DFT results

Within HISS, hexagonal NaGeP (#186) is found to have a calculated bandgap energy of 1.43 eV.

Within r2SCAN+D3(BJ), an isolated sheet of monoclinic Nb2HfTe6 (#12) (2-layer stack) is found to have a calculated bandgap energy of 0.00 eV.

orthorhombic Sr4SSe3 (#65) was studied in DFT (r2SCAN), where its calculated bandgap energy equals 2.67 eV.

Within HSE12s, tetragonal CdTlF2Br (#99) is found to have a calculated bandgap energy of 3.80 eV.

Within DFT (r2SCAN), the (110) tetragonal Al4GaFe5 surface (#123) (4.0 Å thick layer) is found to have a calculated bandgap energy of 0.00 eV.

the (010) monoclinic PdPtTe2Se2 surface (#14) (9.8 Å thick layer) was studied in DFT-PBEsol, where its calculated bandgap energy equals 0.00 eV.

Within DFT-PBEsol, monoclinic In2Cu2MgS5 (#8) (remark: doubtful: the gap is so narrow that the bands may be crossed or inverted) is found to have a calculated bandgap energy of 0.11 eV.

Within DFT (r2SCAN), a thin (10-11)-oriented layer of Zr3O2 (≈12 Å thick, Zr → Sn substitution at the outermost Zr sites) is found to have a calculated bandgap energy of 0.00 eV.

Within HISS, the (101) surface of Cs2TeI4 (I4/mmm) (12.9 Å film) is found to have a calculated bandgap energy of 2.89 eV.

Within HISS, an isolated sheet of rhombohedral InYSe3 (#160) (3-layer stack) is found to have a calculated bandgap energy of 0.00 eV.

monoclinic Nb2TiSiGe5 (#5) was studied in HSE03, where its calculated bandgap energy equals 0.00 eV.

Within DD-PBE0, cubic MgS (magnesium sulphide) (#216) is found to have a calculated bandgap energy of 5.15 eV.

Ba2Zn2SeS3 (Pm) was studied in DFT-PBEsol, where its calculated bandgap energy equals 2.26 eV.

the (100) tetragonal Ni3Ge surface (#139) (3.6 Å thick layer) was studied in SCAN+rVV10, where its calculated bandgap energy equals 0.00 eV.

Within hybrid DFT (HSE06), the (001) orthorhombic BiZr2Sc surface (#63) (6.4 Å thick layer) is found to have a calculated bandgap energy of 0.00 eV.

the (100) monoclinic Ni8PtCo4 surface (#12) (3.9 Å thick layer) was studied in DFT (r2SCAN), where its calculated bandgap energy equals 0.00 eV.

Within r2SCAN+rVV10, the (311) L12 PtFe3 surface (#221) (4.4 Å thick layer) is found to have a calculated bandgap energy of 0.00 eV.

Within hybrid DFT (HSE06), the (110) tetragonal Al5Pd4Mn surface (#123) (8.5 Å thick layer) is found to have a calculated bandgap energy of 0.00 eV.

the (110) CrB-type YGe surface (15.8 Å thick layer) was studied in DFT-PBEsol, where its calculated bandgap energy equals 0.00 eV. When bulk YGe (Cmcm) is measured, the band gap is 0 eV (metallic, no gap).

Within DFT-PBEsol, the (110) monoclinic In3Se4 surface (#12) (3.8 Å thick layer) (remark: doubtful: a missing or small moment may come from starting with too little spin, or none) is found to have a calculated bandgap energy of 0.00 eV. Experimentally, In3Se4 (phase not stated) has an optical gap of 0.55 eV (approximate, self-doped n-type).

the (010) orthorhombic Li2KSb surface (#59) (14.0 Å thick layer) was studied in hybrid DFT (HSE06), where its calculated bandgap energy equals 1.54 eV.

trigonal RhCs2F6 (#164) was studied in DFT (r2SCAN) (remark: doubtful: the run may have ended in a false, metastable or unconverged electronic or spin state), where its calculated bandgap energy equals 0.00 eV.

A thin (001)-oriented layer of PtCo (with a thickness of about 7 Å) was studied in hybrid DFT (HSE06), where its calculated bandgap energy equals 0.00 eV.

Within PBEsol+DMFT, cubic Ga12Mn (#204) is found to have a calculated bandgap energy of 0.00 eV.

orthorhombic CrSbS3 (chromium antimony trisulfide) (#62) was studied in r2SCAN+rVV10, where its calculated bandgap energy equals 1.07 eV. When CrSbS3 (Pnma) is measured, the band gap is 0.9 eV (resistivity against temperature).

the (100) tetragonal YBa2O3F surface (#129) (8.7 Å thick layer) was studied in r2SCAN+D3(BJ), where its calculated bandgap energy equals 3.15 eV.

Within hybrid DFT (HSE06), an isolated sheet of monoclinic Sn2CdPbS4 (#6) (1 layer thick) is found to have a calculated bandgap energy of 0.88 eV.

Within hybrid DFT (HSE06), orthorhombic InK2Cl3 (#71) is found to have a calculated bandgap energy of 3.94 eV.

The (11-20) surface of In5N3As2 (R-3m) (5.2 Å film) was studied in hybrid DFT (HSE06), where its calculated bandgap energy equals 0.27 eV.

An isolated sheet of In4TeSe2S was studied in hybrid DFT (HSE06), where its calculated bandgap energy equals 2.19 eV.

Within hybrid DFT (HSE06), the (100) tetragonal Ti3ZrN4 surface (#139) (4.3 Å thick layer) is found to have a calculated bandgap energy of 0.00 eV.

YInI6 (C2) was studied in DFT (LDA), where its calculated bandgap energy equals 1.48 eV.